We ran rev-vdW-DF2 on orthorhombic Sn₂AsF (Pmn2₁) and found that its E_form is -0.83 eV per atom.
We ran PBE+D3(BJ) on trigonal HfTiSSe₃ (P3m1) and found that its cell length a is 3.577 Å, its c lattice constant is 11.79 Å, its density ρ is 6.296 g/cm3, its average nearest-neighbor distance ⟨dNN⟩ is 2.563 Å, its shortest Hf nearest-neighbour distance is 2.519 Å and its longest center-to-vertex distance in the Hf coordination polyhedron is 2.653 Å.
When cubic magnesium sulfide (MgS) (F4̄3m) (+1.5% uniaxial strain parallel to [111]) is calculated with PBE+D3(BJ) (remark: without LO-TO splitting), the top zone-centre optical mode is 340 cm-1. Experiment gives unstrained MgS (Fm-3m) a highest zone-centre phonon of 240 cm⁻¹ (infrared spectroscopy).
When trigonal YAl₇N₈ (yttrium aluminum nitride) (P3m1) is calculated with HSE06@PBE, the computed direct gap Eg,dir is 3.946 eV.
When tetragonal KLaTa₂O₆ (potassium lanthanum tantalum oxide) (P4/mmm) is calculated with SevenNet-l3i5 (machine-learned potential), the elastic constant C44 is 41.26 GPa.
We ran PBE on orthorhombic Ca₂Hf₂SiCl₅ (Immm) (remark: doubtful) and found that its DOS within ~0.2 eV of EF is 0.221 states/eV per atom.
We ran PBE on monoclinic Ge₂Si₃ (Cm) (P = 3 GPa) and found that its volume per atom is 21.0 Å^3/atom.
When L12 AuCu₃ (Pm3̄m) (+1% uniaxial strain parallel to [001]) is calculated with r2SCAN, the minimum optical phonon frequency ω_min at the Γ point (imaginary modes negative) is 119.9 cm-1.
We ran LDA on rock-salt lead telluride (Fm3̄m) (P = 2 GPa) and found that its computed direct gap Eg,dir is 0.479 eV. When PbTe (rocksalt, Fm-3m) at ambient pressure is measured, the smallest direct gap is 0.32 eV (300 K).
When tetragonal NiSi₃P₄ (I4̄2m) is calculated with LDA, the computed electronic band gap is 0.27 eV.
When tetragonal CuSe₃ (copper selenide) (P4/mmm) is calculated with PET-OMAD-S (machine-learned potential), the volume per atom is 21.7 Å^3/atom.
We ran PBEsol on rhombohedral zinc germanium nitride (ZnGeN₂) (R3m) (P = 6 GPa) and found that its computed electronic band gap is 0.00 eV. Experiment gives ZnGeN2 (orthorhombic, Pna21) at ambient pressure a band gap of 3.3 eV (direct).
We ran SevenNet-l3i5 (machine-learned potential) on orthorhombic PbSrTi₂O₆ (lead strontium titanium oxide) (Amm2) (cell parameters taken from BaSrTi₂O₆) (remark: without LO-TO splitting) and found that its top zone-centre optical mode is 660 cm-1.
We ran SevenNet-0 (machine-learned potential) on cubic YSn₃ intermetallic (Fm3̄m) (remark: without LO-TO splitting) and found that its top zone-centre optical mode is 80 cm-1.
We ran PBE+D4 on monoclinic Ga₂Al₂PAs₃ (Cm) and found that its reciprocal of the direction-averaged inverse hole effective mass is 0.184 m_e.
When a 2D sheet of tantalum diselenide (TaSe₂) is calculated with PBE, the cell length a is 3.502 Å, the average nearest-neighbor distance ⟨dNN⟩ is 2.611 Å and the vertical distance between the top and bottom atoms is 3.305 Å.